Simulation summary

crystal; space group; case; method; result; experiment
Pd2In3; P-3m1; +1% uniaxial strain parallel to [11-20]; HISS; wavenumber of the lowest-lying optical phonon at the Brillouin zone centre (negative if imaginary) 88.69 cm^-1; -
Hf5Mg; P4/mmm; -; MACE-MPA-0 (machine-learned potential); wavenumber of the lowest-lying optical phonon at the Brillouin zone centre (negative if imaginary) 46.40 cm^-1; -
Mg2ZnCdS4; I-4; -; PBEsol; "wavenumber of the lowest-lying optical phonon at the Brillouin zone centre (negative if imaginary) 77.90 cm^-1; average high-frequency dielectric constant 5.037; directionally averaged long-wavelength refractive index 2.244; refractive index difference ne − no 0.013"; -
Co4PtNi; P6/mmm; at 3 GPa; r2SCAN; wavenumber of the lowest-lying optical phonon at the Brillouin zone centre (negative if imaginary) -68.42 cm^-1; -
2H-WSe2; P63/mmc; -; r2SCAN+D3(BJ); "wavenumber of the lowest-lying optical phonon at the Brillouin zone centre (negative if imaginary) 22.44 cm^-1; average lattice thermal conductivity at 300 K 39.83 W m-1 K-1; lattice contribution to the thermal conductivity normal to the c axis at 300 K 58.20 W m-1 K-1; isotopically pure lattice thermal conductivity κ_pure at 300 K, averaged over x, y and z 42.94 W m-1 K-1"; thermal conductivity = 2.2 W/(m K) (along c, 295 K, time-domain thermoreflectance), thermal conductivity = 40 W/(m K) (in the basal plane, 295 K, time-domain thermoreflectance)
LiScAlBiO6; R3; -1.5% uniaxial strain parallel to [1-100]; r2SCAN; "wavenumber of the lowest-lying optical phonon at the Brillouin zone centre (negative if imaginary) 173.2 cm^-1; average high-frequency dielectric constant 4.584; directionally averaged long-wavelength refractive index 2.141"; -
TiRh5; Cmmm; uniaxially strained by +2% along [001], zero transverse strain; PBEsol; wavenumber of the lowest-lying optical phonon at the Brillouin zone centre (negative if imaginary) 131.0 cm^-1; -
hexagonal zinc metatitanate; -; -; PBEsol; "wavenumber of the lowest-lying optical phonon at the Brillouin zone centre (negative if imaginary) 138.5 cm^-1; average lattice thermal conductivity at 300 K 5.959 W m-1 K-1; lattice contribution to the thermal conductivity normal to the c axis at 300 K 6.319 W m-1 K-1; c-axis phonon thermal conductivity κph at T = 300 K 5.240 W m-1 K-1; isotopically pure lattice thermal conductivity κ_pure at 300 K, averaged over x, y and z 6.008 W m-1 K-1"; -
NbMo6; R-3m; -; HSE06; wavenumber of the lowest-lying optical phonon at the Brillouin zone centre (negative if imaginary) 188.6 cm^-1; -
NbAuZn; Cmcm; -; PBEsol; wavenumber of the lowest-lying optical phonon at the Brillouin zone centre (negative if imaginary) 26.84 cm^-1; -
Ge3Si2; R-3m; -; GFN1-xTB (tight binding); wavenumber of the lowest-lying optical phonon at the Brillouin zone centre (negative if imaginary) 43.51 cm^-1; -
TaNi6Sn; P4/mmm; (110)-plane biaxial strain: +1%; r2SCAN; wavenumber of the lowest-lying optical phonon at the Brillouin zone centre (negative if imaginary) 111.8 cm^-1; -
Pd3In; Pm-3m; -0.8% uniaxial strain along [110]; PBEsol; wavenumber of the lowest-lying optical phonon at the Brillouin zone centre (negative if imaginary) 123.9 cm^-1; -
NiAs-type AlAs; P63/mmc; +2% uniaxial strain along [0001]; BEEF-vdW; wavenumber of the lowest-lying optical phonon at the Brillouin zone centre (negative if imaginary) 141.2 cm^-1; -
FrAuSe; Cmcm; -; PBEsol; wavenumber of the lowest-lying optical phonon at the Brillouin zone centre (negative if imaginary) 18.44 cm^-1; -
Hf2S2SeTe; P3m1; on the lattice of Ti2S2SeTe; rVV10; wavenumber of the lowest-lying optical phonon at the Brillouin zone centre (negative if imaginary) 32.14 cm^-1; -
Rh7Ga; Fm-3m; +0.8% uniaxial strain parallel to [001]; PET-MAD-S 1.6 (machine-learned potential); wavenumber of the lowest-lying optical phonon at the Brillouin zone centre (negative if imaginary) 86.24 cm^-1; -
Pt4Pb; I4/m; -; HSE06; wavenumber of the lowest-lying optical phonon at the Brillouin zone centre (negative if imaginary) 79.19 cm^-1; -
GaSbSe4; P-42c; -; optB88-vdW; wavenumber of the lowest-lying optical phonon at the Brillouin zone centre (negative if imaginary) 23.32 cm^-1; -
La2CoSn; R3m; -; r2SCAN; wavenumber of the lowest-lying optical phonon at the Brillouin zone centre (negative if imaginary) 81.25 cm^-1; -
InGa3N2As2; P3m1; -; r2SCAN; wavenumber of the lowest-lying optical phonon at the Brillouin zone centre (negative if imaginary) 34.76 cm^-1; -
MgTaN2; R-3m; -; HSE06; wavenumber of the lowest-lying optical phonon at the Brillouin zone centre (negative if imaginary) 214.8 cm^-1; -
BeZnB; F-43m; -; AM05; wavenumber of the lowest-lying optical phonon at the Brillouin zone centre (negative if imaginary) 351.9 cm^-1; -
VPt; P4/mmm; +1% uniaxial strain parallel to [001]; PBEsol+D3(BJ)-ATM; wavenumber of the lowest-lying optical phonon at the Brillouin zone centre (negative if imaginary) 181.2 cm^-1; -